When Tl6Te3S [No. 12] is calculated with r2SCAN meta-GGA, the computed band gap E_g is 0.00 eV. When CaLaGa [No. 194] is calculated with r2SCAN meta-GGA, the computed band gap E_g is 0.00 eV. When ScAlN2 [No. 26] (start: r²SCAN) is calculated with GW (G0W0 from r2SCAN), the computed band gap E_g is 4.53 eV. When Sc3InS6 [C2/c] is calculated with HSE06 hybrid DFT, the computed band gap E_g is 2.20 eV. When Li4CaP2 [No. 166] is calculated with DD-RSH-CAM, the computed band gap E_g is 2.03 eV. When Sr7Pb3N2 [No. 65] is calculated with HSE06 hybrid DFT, the computed band gap E_g is 0.00 eV. When RbY2AgS4 [No. 63] is calculated with HSE06 hybrid DFT, the computed band gap E_g is 2.26 eV. Experimentally, YCuTe2 (low-temperature trigonal, P-3m1) has a band gap of 0.6 eV (ceramic). We ran HSE06 hybrid DFT on YCuTe2 [No. 10] and found that its computed band gap E_g is 0.69 eV. We ran r2SCAN meta-GGA on Sc3S4 [C2/m] and found that its computed band gap E_g is 0.00 eV. We ran HSE06 hybrid DFT on ZrSn(BO3)2 [R-3] and found that its computed band gap E_g is 4.55 eV. Experiment gives LaAlO3 (perovskite, R-3c) a band gap of 5.6 eV. We ran HSE06 hybrid DFT on lanthanum aluminate [No. 74] and found that its computed band gap E_g is 5.13 eV. When Co6Pd5 [No. 2] is calculated with r2SCAN meta-GGA, the computed band gap E_g is 0.00 eV.